Computed values

rigid-ion Morse (force field) predicts that monoclinic Ba<sub>2</sub>SrTi<sub>3</sub>O<sub>9</sub> (space group Cm) (shear strain of +1.5% between the [001] and [100] directions) (remark: doubtful) has a strain energy per atom of 1.127 meV per atom and a shear stress σ<sub>s</sub> of 1.915 GPa.

MACE-MPA-0 (machine-learned potential) predicts that tetragonal CrNi<sub>6</sub>Sb (space group P4/mmm) has a mean atomic volume of 12.1 Å³/atom.

HSE06 gives LaY3Ag2 (space group P4/mmm) (+1.2% uniaxial strain along [110]) a mean atomic volume of 28.5 Å³/atom.

HSE06 predicts that orthorhombic TlInF<sub>2</sub> (space group Amm2) has a D<sub>calc</sub> of 6.406 g/cc, an average nearest-neighbor distance ⟨d<sub>NN</sub>⟩ of 2.358 Å, an a-axis length of 3.718 Å, a b-axis length of 3.715 Å, a lattice constant c of 13.41 Å and an average In-site bond length (5 nearest neighbors) of 2.617 Å.

SOGGA11-X predicts that SrS (space group Pm-3m) has a calculated VBM–CBM gap of 4.43 eV. As measured, SrS (face-centred cubic, Fm-3m) has a band gap of 4.3 eV.

PBEsol predicts that monoclinic Fe<sub>2</sub>CoNiB<sub>4</sub> (space group Cm) (remark: doubtful: it relaxed to a cell whose proportions differ from the given one's by over 8%) has a mean atomic volume of 7.7 Å³/atom.

r²SCAN predicts that orthorhombic MnPt<sub>7</sub> (space group Cmmm) ((001) biaxial strain, ε = +0.75%) has a magnetic moment per atom of 0.65 μ_B/atom.

HSE03 predicts that rhombohedral Po has a bulk modulus B of 51 GPa.

r2SCAN+D3(BJ) gives monoclinic ordered La<sub>2</sub>Si<sub>0.5</sub>Ge<sub>0.5</sub>Br<sub>2</sub> (space group P2/m) (shear strain of +1.2% between the [100] and [010] directions) (remark: doubtful) an electron band mass of 0.41 m_e.

r²SCAN gives rhombohedral Bi ((10-10) biaxial strain, ε = -2%) a mean atomic volume of 35.8 Å³/atom. In the lab, unstrained Bi (R-3m) shows a volume of 35.38 Å³/atom (diffraction).

AM05 predicts that hexagonal HgTe (space group P6<sub>3</sub>/mmc) (at 4 GPa) (remark: doubtful) has an electronic DOS in a window of about ±0.2 eV centered on the Fermi energy of 0.396 states/eV per atom.

LDA gives triclinic C<sub>12</sub>H<sub>8</sub>N<sub>2</sub>O<sub>4</sub> (space group P-1) a calculated VBM–CBM gap of 2.04 eV.